DFT results

CaNi$_3$(0001) surface (space group R$\bar{3}$m)
functional: RPBE
RPBE adsorption energy of H: -0.58 eV

ScOsO4 (space group P2/c)
functional: r2SCAN
atomic volume: 11.4 Å³/atom

La2Ru2Rh3B4 (space group Fmmm)
functional: r2SCAN
theoretical density: 8.81 g/cm³
crystal binding energy relative to isolated atoms: 6.30 eV per atom
total DOS at the Fermi energy: 0.43 per eV per atom

Cs$_2$Mg$_3$Sn$_3$O$_{10}$ (space group C2/m)
functional: r2SCAN
shear modulus G: 32 GPa
E-modulus: 83 GPa

YCoH3 (space group Cmcm)
functional: PBE
theoretical density: 5.41 g/cm³
energy above the lowest-energy combination of other phases: 12 meV atom⁻¹
crystal binding energy relative to isolated atoms: 3.68 eV per atom

Na2CuMnF6 (space group P21/c)
functional: r2SCAN
theoretical density: 3.84 g/cm³
energy above the lowest-energy combination of other phases: 18 meV atom⁻¹
crystal binding energy relative to isolated atoms: 4.09 eV per atom

Sr$_2$InTaO$_6$ (space group Fm$\bar{3}$m)
functional: PBE
atomic volume: 14.0 Å³/atom
experiment: volume = 13.84 Å³/atom (diffraction)

LuAgZnTe$_3$ (space group R3m)
functional: r2SCAN+rVV10
magnetic moment: 0.00 μB/atom

Lu$_2$MgSe$_4$ (space group Cmmm)
functional: r2SCAN
theoretical VBM–CBM gap: 0.58 eV

RbBa$_2$LaTe$_4$ (space group P2$_1$/m)
functional: r2SCAN+rVV10
theoretical density: 5.01 g/cm³
energy above the lowest-energy combination of other phases: 58 meV atom⁻¹
crystal binding energy relative to isolated atoms: 4.31 eV per atom

KPt$_2$S$_3$ (space group R$\bar{3}$m)
functional: PBE
magnetic moment: 0.00 μB/atom

YOBr (yttrium oxide bromide) (space group R$\bar{3}$m)
functional: r2SCAN
atomic volume: 21.6 Å³/atom

Li$_4$PbO$_4$ (lithium orthoplumbate) (space group Cmcm)
functional: HSE06
theoretical VBM–CBM gap: 3.01 eV

Ti$_2$N (dititanium nitride) (space group P6$_3$mc)
functional: r2SCAN
atomic volume: 12.4 Å³/atom
experiment: Ti2N (I41/amd): volume = 12.58 Å³/atom (diffraction)

TaRu$_3$ (space group P6$_3$/mmc)
functional: PBE
atomic volume: 14.8 Å³/atom

FeCo (space group P6$_3$/mmc)
functional: PBE
theoretical density: 8.39 g/cm³
energy above the lowest-energy combination of other phases: 155 meV atom⁻¹
crystal binding energy relative to isolated atoms: 4.88 eV per atom
total DOS at the Fermi energy: 1.38 per eV per atom
experiment: FeCo (phase not stated): density = 8031 kg/m³

Li$_3$Ir$_2$Si$_6$ (space group P3m1)
functional: r2SCAN
atomic volume: 15.3 Å³/atom

TmAlF6 (space group Imma)
functional: PBE
formation enthalpy: -3.82 eV per atom

Si$_2$H$_5$Cl$_3$ (space group P2$_1$)
functional: r2SCAN+D4
magnetic moment: 0.00 μB/atom

PbAu$_2$S$_2$ (space group P4$_1$2$_1$2)
functional: r2SCAN with spin-orbit coupling
r2SCAN spin splitting at the valence band maximum: 11 meV
r2SCAN spin splitting at the conduction band minimum: 27 meV
valley splitting at the valence band maximum (r2SCAN): 0.000 meV

CaNb2N4 (space group Pc)
functional: r2SCAN+rVV10
magnetic moment: 0.00 μB/atom

LiTiPd$_2$Sb$_2$ (space group I$\bar{4}$2d)
functional: PBE
magnetic moment: 0.00 μB/atom

Cs$_3$Au$_3$As$_2$ (space group Cmce)
functional: r2SCAN
theoretical density: 6.68 g/cm³
energy above the lowest-energy combination of other phases: -54 meV atom⁻¹
crystal binding energy relative to isolated atoms: 2.86 eV per atom

NaN$_3$ (sodium azide) (space group Pnnm)
functional: HSE06
theoretical VBM–CBM gap: 5.82 eV